First-principles data

rutile TiO2 (P42/mnm) by GW (G0W0 from PBE) => theoretical direct gap Eg,dir 3.173 eV [measured: smallest direct gap 3.2 eV (rutile)]
SrPbHfTiO6 (Pmmm) by DFT (PBEsol) => a-axis length 4.031 Å, unit-cell edge length b 5.635 Å, lattice parameter c 5.664 Å, ρ 7.965 g/cm3, mean nearest-neighbour distance 2.140 Å, smallest first-neighbour distance of titanium 1.943 Å
Ge₂SiC (P6̄m2), at 2 GPa by rev-vdW-DF2 => ρ 4.861 g/cm3, mean nearest-neighbour distance 2.289 Å, smallest first-neighbour distance of silicon 2.326 Å, longest Si–X distance (X = first-shell neighbor) 2.326 Å, ΔV/V0 -28.38 %
wurtzite ZnS (P63mc) by DFT (PBEsol) => C33 149.7 GPa, C44 28.30 GPa, Hill-averaged Poisson ratio 0.314, vL (polycrystal) 5.441 km/s, transverse elastic wave velocity in the polycrystal 2.833 km/s, Debye temperature derived from elastic moduli 352.6 K [measured: C33 140 GPa (single crystal, ultrasonic), C44 29 GPa (single crystal, ultrasonic), Poisson's ratio 0.31 (single crystal); ZnS (phase not stated): longitudinal speed of sound 5.47 km/s, Debye temperature 336 K (from elastic constants extrapolated to 0 K); ZnS (sphalerite, F-43m): transverse speed of sound 2.56 km/s]
In2AlAs3 (P-3m1) by PET-OMat-S (machine-learned potential) => K0 62 GPa
InAuSb2 (P3m1) by r2SCAN meta-GGA => near-Fermi-level density of states (DOS, window half-width ≈ 0.2 eV) 0.509 states/eV per atom, Fermi-surface average of vF 6.726 10⁵ m/s
iron nitride (Fe₄N) (Pm3̄m), ferromagnetic by LAK => near-Fermi-level density of states (DOS, window half-width ≈ 0.2 eV) 0.490 states/eV per atom, spin polarization near the Fermi level -85.35 %, largest local magnetic moment (spin contribution) 3.090 μB [measured: Fe4N (E2_1 cubic, Pm-3m): ordered moment 2.01 μB (for Fe, 3c site)]
ZrSeTe, atomically thin sheet, in the unit cell of MoSeTe by WC => near-Fermi-level density of states (DOS, window half-width ≈ 0.2 eV) 1.006 states/eV per atom
NbPtP₂F₂ (P3m1), at 1.5 GPa by rev-vdW-DF2 => near-Fermi-level density of states (DOS, window half-width ≈ 0.2 eV) 0.508 states/eV per atom
gallium aluminum nitride (Ga₂AlN₃) (Cm) by DFT (PBE) => CBM effective mass 0.20 m_0
gallium aluminum antimonide (Ga₂AlSb₃) (P3m1) by PBEsol+D3 => C13 28.17 GPa, C33 108.6 GPa, C44 27.37 GPa
BaTiO3 (Amm2), -0.75% biaxial strain in the (010) plane by DFT-LDA => CBM effective mass 0.65 m_0 [measured: unstrained BaTiO3 (P4mm): electron mass 6.5 m_e]